α-silicon nitride ((0001) biaxial strain, ε = -3%) was studied in DFT-PBE, where its computed E_gap equals 5.19 eV. In experiments on unstrained Si3N4 (P31c), the optical gap is 5.6 eV (powder, diffuse reflectance edge). Within DFT-HSE06, HfSnS2Se2 (P3m1) ([11-20] axis strained uniaxially by -1.5%) is found to have a computed E_gap of 1.26 eV. hafnium ditelluride (Fd-3m) was studied in LAK, where its computed E_gap equals 0.00 eV. ordered SnS1.75Se0.25 (Cm) was studied in PBE+D3(BJ), where its computed E_gap equals 1.06 eV.